Computed values

In<sub>2</sub>AgSn<sub>2</sub> in P3m1 by DFT (PBEsol) => mean atomic volume 26 Å³/atom
Sc<sub>4</sub>PAs<sub>3</sub> in Cmmm, uniaxially strained by -3% along [010] by PET-OMat-S (machine-learned potential) => mean atomic volume 20 Å³/atom
Pb<sub>4</sub>SSe<sub>2</sub>Te in P-4m2 by DFT (PBEsol) => mean atomic volume 40 Å³/atom
Co<sub>4</sub>Al<sub>3</sub>Ge in P4/mmm by MACE-MPA-0 (machine-learned potential) => mean atomic volume 12 Å³/atom
WRuIr<sub>2</sub> in Ama2 by r2SCAN+D3(BJ)-ATM => mean atomic volume 14 Å³/atom
Au<sub>2</sub>SnCuIn<sub>2</sub> in P-4m2 by DFT (r2SCAN) => mean atomic volume 22 Å³/atom
TlMgAlI<sub>2</sub>Br<sub>4</sub> in C2 by DFT (r2SCAN) => mean atomic volume 34 Å³/atom
Pd<sub>5</sub>Au<sub>2</sub>Cu in I4/mmm by EAM (force field) => mean atomic volume 15 Å³/atom
KNaMgTe<sub>2</sub> in I-4m2 by hybrid DFT (HSE06) => mean atomic volume 34 Å³/atom
L12 TiPt<sub>3</sub> in Pm-3m, uniaxially strained by -1% along [111] by hybrid DFT (HSE06) => mean atomic volume 15 Å³/atom; vs measured: unstrained TiPt3 (Pm-3m): volume 14.80 Å³/atom (diffraction)
CaPdF<sub>5</sub> in C2/c by DFT (PBEsol) => mean atomic volume 15 Å³/atom
Ba<sub>2</sub>LuPdO<sub>6</sub> in Fm-3m by DFT (r2SCAN) => mean atomic volume 14 Å³/atom
Co<sub>6</sub>ZnGaSn<sub>4</sub> in P6/mmm by DFT (PBEsol) => mean atomic volume 16 Å³/atom
In<sub>2</sub>GaAl<sub>2</sub>Sb<sub>5</sub> in R3m by AM05 => mean atomic volume 31 Å³/atom
Mg<sub>2</sub>SiO<sub>4</sub> (dimagnesium silicate) in Cmc2<sub>1</sub>, external pressure of 20 GPa by MS1 => mean atomic volume 8 Å³/atom; vs measured: Mg2SiO4 (Pnma) at ambient pressure: volume 10.36 Å³/atom (295 K, diffraction)
Cs2PtSTe in Imm2 by DFT (PBEsol) => mean atomic volume 33 Å³/atom
AgGaSTe in Cc by BLYP => mean atomic volume 29 Å³/atom
CdMgPt2Al in I-4m2 by hybrid DFT (HSE06) => mean atomic volume 18 Å³/atom
CsSnFBr<sub>2</sub> in P2<sub>1</sub>/m, external pressure of 6 GPa by HSE03+SOC => mean atomic volume 26 Å³/atom
NbMoSi<sub>4</sub> in C2/m by r2SCAN+D3(BJ)-ATM => mean atomic volume 14 Å³/atom
IrB (iridium monoboride) in Pnma by DFT (r2SCAN) (remark: doubtful) => mean atomic volume 12 Å³/atom
PdAgSn4 in P4/mmm by HISS+SOC => mean atomic volume 24 Å³/atom
Cu<sub>3</sub>Au<sub>2</sub>Sn in C2/m, (010)-plane biaxial strain: -1% by DFT (PBEsol) => mean atomic volume 15 Å³/atom
Sc<sub>4</sub>MoWN<sub>8</sub> in F222 by DFT (PBEsol) => mean atomic volume 13 Å³/atom
Ba3Si5 in P-62m by DFT (r2SCAN) => mean atomic volume 29 Å³/atom
CsSbTeO<sub>6</sub> in P312 by DFT (PBEsol) => mean atomic volume 18 Å³/atom
PtPdCo<sub>2</sub>Ni<sub>2</sub> in Imm2 by hybrid DFT (HSE06) => mean atomic volume 13 Å³/atom
W<sub>4</sub>Nb<sub>7</sub>Mo in I4/mmm by SevenNet-l3i5 (machine-learned potential) => mean atomic volume 17 Å³/atom
GaIn3As3Sb in Cm by hybrid DFT (HSE06) => mean atomic volume 29 Å³/atom
GeSbSe<sub>3</sub> in R-3 by HSE06+D3(BJ) => mean atomic volume 25 Å³/atom
rhombohedral LaAlO3 in R-3c, -4.5% biaxial strain in the (0001) plane by DFT (PBEsol) => mean atomic volume 10 Å³/atom; vs measured: unstrained LaAlO3 (R-3c): volume 11.05 Å³/atom (diffraction)
GaB3N3As in P3m1 by HSE12s => mean atomic volume 9 Å³/atom